DFT results

Ca₃Sc₂O₆ (I4/mmm) was studied in r²SCAN, where its volume equals 13.8 Å³/atom. Within r²SCAN, ordered Ba₃Mo₀.₅W₀.₅O₆ (R-3) (under biaxial strain of +2% in the (10-10) plane) is found to have a volume of 18.8 Å³/atom. As measured, unstrained InAs (F-43m) has a volume of 27.79 Å³/atom (diffraction). Within PBEsol, 2H-InAs (under biaxial strain of -0.8% in the (10-10) plane) is found to have a volume of 27.8 Å³/atom. Within GFN1-xTB (tight binding), SnGe₄Si₇ (P3m1) is found to have a volume of 23.3 Å³/atom. URhGa₅ (P4/mmm) (uniaxial strain ε = +1.6% along [100]) was studied in PBEsol, where its volume equals 17.5 Å³/atom. CrMnPt₄Al₂ (P4/mmm) was studied in HSE06 (remark: not the ground state), where its volume equals 14.7 Å³/atom. PdAl₈ (I4/mmm) was studied in PET-MAD-S 1.6 (machine-learned potential), where its volume equals 15.3 Å³/atom. Within MACE-MPA-0 (machine-learned potential), SrHfO₃ (Cmcm) is found to have a volume of 13.9 Å³/atom. Nb₄ReMo (Cmmm) (under 4.5 GPa pressure) was studied in PBEsol, where its volume equals 16.2 Å³/atom. Within r²SCAN, ScCu₂Zn (P4/mmm) (67% unlike-species pairs, P4/mmm ordering) is found to have a volume of 15.1 Å³/atom. ordered BaCoSi₀.₂₅Ge₀.₇₅ (I4mm) (under biaxial strain of -1% in the (001) plane) was studied in PET-OMAD-S (machine-learned potential), where its volume equals 25.9 Å³/atom. Within MACE-MPA-0 (machine-learned potential), MnCo2Pd4Pt (Fmm2) is found to have a volume of 14.5 Å³/atom. Experimentally, unstrained LuTaO4 (P2/c) has a volume of 11.92 Å³/atom (diffraction). M-type LuTaO₄ (under biaxial strain of +1% in the (001) plane) was studied in HSE06, where its volume equals 12.1 Å³/atom. Experimentally, HgO (Pnma) has a volume of 16.07 Å³/atom (diffraction). Within rev-vdW-DF2, montroydite (HgO) (Pnma) (remark: doubtful) is found to have a volume of 16.7 Å³/atom. PdNiSi₂ (P2₁/m) (under 6 GPa pressure) was studied in optB88-vdW, where its volume equals 13.4 Å³/atom. Within EAM (force field), CoPtCu₅ (Cm) (under biaxial strain of +1% in the (001) plane) is found to have a volume of 11.9 Å³/atom. In experiments on Fe2P2O7 (P21/c), the volume is 10.37 Å³/atom (296 K, diffraction). Fe₂P₂O₇ (P2₁/c) was studied in PBEsol, where its volume equals 10.8 Å³/atom. Within r²SCAN, PbSnZnTe₃ (Imm2) is found to have a volume of 30.3 Å³/atom. Within PBEsol, MnFe₃ (Pmma) is found to have a volume of 10.8 Å³/atom. Within r²SCAN, ordered Ge₀.₆Si₀.₄ (Imma) is found to have a volume of 21.6 Å³/atom. Within vdW-DF-C09, V₂Sb (I4/mmm) is found to have a volume of 15.7 Å³/atom. Within SevenNet-0 (machine-learned potential), YSc₂Al₂N₅ (R3m) is found to have a volume of 11.0 Å³/atom. Within PBEsol, PbSn₂ZnSe₄ (P2/m) is found to have a volume of 24.9 Å³/atom. Within r²SCAN+rVV10, ordered TaGaOBr₀.₅Cl₃.₅ (P1) is found to have a volume of 23.2 Å³/atom. NbCr₃Al₂C₂ (P3m1) was studied in PBEsol, where its volume equals 11.7 Å³/atom. Zr₃NbO₈ (Pmm2) was studied in PBEsol, where its volume equals 10.9 Å³/atom. MnAl₂Ge (P6₃/mmc) was studied in PBEsol, where its volume equals 14.2 Å³/atom. C₅H₄N₂O₃Te₂ (P-1) was studied in HSE06+D3(BJ), where its volume equals 13.5 Å³/atom. Within HSE06, Ir8Ni (I4/mmm) (-0.75% uniaxial strain along [100]) is found to have a volume of 13.6 Å³/atom. NaLaPb2O6 (P4/mmm) was studied in r²SCAN, where its volume equals 15.0 Å³/atom. Within r²SCAN, TaWO5 (C2/c) is found to have a volume of 12.1 Å³/atom. In the lab, NbC (Fm-3m) shows a volume of 11.16 Å³/atom (diffraction). Within MS-PBEl, B1 NbC is found to have a volume of 11.2 Å³/atom.